{"compound": "AlB₂N₃", "space_group": "P6₃mc, no. 186", "system": "+1% biaxial strain in the (0001) plane, other dimensions held", "method": "HSE06@PBE", "calculated Eg (direct) [eV]": 6.633}
{"compound": "Pb₂TiSiO₆", "space_group": "Fm3̄m, no. 225", "method": "HSE06 hybrid DFT", "calculated Eg (direct) [eV]": 2.919}
{"compound": "InGaP2", "space_group": "P3m1", "method": "PW91", "calculated Eg (direct) [eV]": 0.617, "experimental value": "InGaP2 (alloy, F-43m): band gap = 1.9 eV (295 K)"}
{"compound": "cubic perovskite KMgF₃", "system": "+1% biaxial strain in the (001) plane", "method": "GW (G₀W₀@LDA)", "calculated Eg (direct) [eV]": 11.87}
{"compound": "cubic perovskite PbTiO₃", "system": "started as Pmmm", "method": "GW (G₀W₀@PBE)", "calculated Eg (direct) [eV]": 2.845}
{"compound": "TlPbI3", "space_group": "Pm-3m", "method": "DFT (PBEsol)", "calculated Eg (direct) [eV]": 1.263, "experimental value": "TlPbI3 (Cmcm): band gap = 2.3 eV"}
{"compound": "TiSiN₂O", "space_group": "P2₁, no. 4", "method": "HSE06 hybrid DFT", "calculated Eg (direct) [eV]": 3.801}
{"compound": "rutile TiO₂", "system": "+1.2% uniaxial strain along [001]", "method": "HSEsol", "calculated Eg (direct) [eV]": 3.241, "experimental value": "unstrained TiO2 (rutile, P42/mnm): smallest direct gap = 3.2 eV"}
{"compound": "Ba2BiTaO6", "space_group": "Pmm2", "system": "+1% uniaxial strain along [001]", "method": "HSE06@PBE", "calculated Eg (direct) [eV]": 3.386, "experimental value": "Ba2BiTaO6 (R-3): band gap = 3.2 eV (film, 40 nm, optical absorption)"}
{"compound": "ordered Si₀.₅Ge₀.₅", "space_group": "P3̄m1, no. 164", "method": "HSE03", "calculated Eg (direct) [eV]": 0.638}
{"compound": "β-SbO₂", "system": "+1.6% uniaxial strain along [001], other dimensions held", "method": "PBEsol+D3(BJ)", "calculated Eg (direct) [eV]": 1.992, "experimental value": "unstrained SbO2 (Pna21): band gap = 3.26 eV (powder, UV-vis absorption at room temperature)"}
{"compound": "CaMgAsI", "space_group": "Pmm2, no. 25", "method": "mBJ", "calculated Eg (direct) [eV]": 2.346}
{"compound": "SnPbHf₂O₆", "space_group": "Amm2, no. 38", "system": "+2% biaxial strain in the (010) plane, other dimensions held", "method": "DFT-LDA", "calculated Eg (direct) [eV]": 2.416}
{"compound": "SiO₂", "space_group": "I4/mmm, no. 139", "system": "+1.5% biaxial strain in the (001) plane, other dimensions held", "method": "HSE06@PBE", "calculated Eg (direct) [eV]": 7.111, "experimental value": "unstrained SiO2 (P42/mnm): optical gap = 8.75 eV (single crystal, 290 K, optical absorption threshold)"}
{"compound": "HfSiO4", "space_group": "Imm2", "system": "at 7.5 GPa", "method": "HSE06 hybrid DFT", "calculated Eg (direct) [eV]": 6.370}
{"compound": "HfSn₃O₈", "space_group": "P4̄m2, no. 115", "system": "at 16 GPa", "method": "DFT (PBE)", "calculated Eg (direct) [eV]": 1.800}
{"compound": "ZnGaAlSe4", "space_group": "I-4", "method": "HSE06@PBE", "calculated Eg (direct) [eV]": 2.884}
{"compound": "GeBi₂Te₄", "space_group": "I4̄m2, no. 119", "method": "PBE0", "remark": "doubtful: the step to a band edge, which was taken from another method's bands, may not hold here", "calculated Eg (direct) [eV]": 0.932, "experimental value": "GeBi2Te4 (R-3m): band gap = 0.2 eV"}
{"compound": "rhombohedral BaTiO₃", "space_group": "R3m, no. 160", "system": "+1.6% uniaxial strain along [0001], other dimensions held", "method": "GW (G₀W₀@LDA)", "calculated Eg (direct) [eV]": 4.550, "experimental value": "unstrained BaTiO3 (tetragonal, P4mm): smallest direct gap = 3.05 eV (single crystal, 298 K, from k^2 extrapolation, optical absorption edge)"}
{"compound": "PdBr2", "space_group": "C2/c", "system": "+1.2% shear strain between [001] and [010]", "method": "PBE0@PBE", "calculated Eg (direct) [eV]": 2.962}
{"compound": "zinc-blende LiBr", "method": "PBE0", "calculated Eg (direct) [eV]": 6.981, "experimental value": "LiBr (NaCl structure, Fm-3m): band gap = 7.6 eV"}
{"compound": "Ag₂AuCl₃", "space_group": "P3̄m1, no. 164", "system": "on the lattice of Ag2AuBr3", "method": "HSE03", "calculated Eg (direct) [eV]": 1.441}
{"compound": "Ca2LaTaO6", "space_group": "Pmm2", "system": "at 2 GPa", "method": "mBJ", "calculated Eg (direct) [eV]": 4.474}
{"compound": "YAlO₃", "space_group": "R3̄c, no. 167", "method": "DFT-LDA", "calculated Eg (direct) [eV]": 5.146}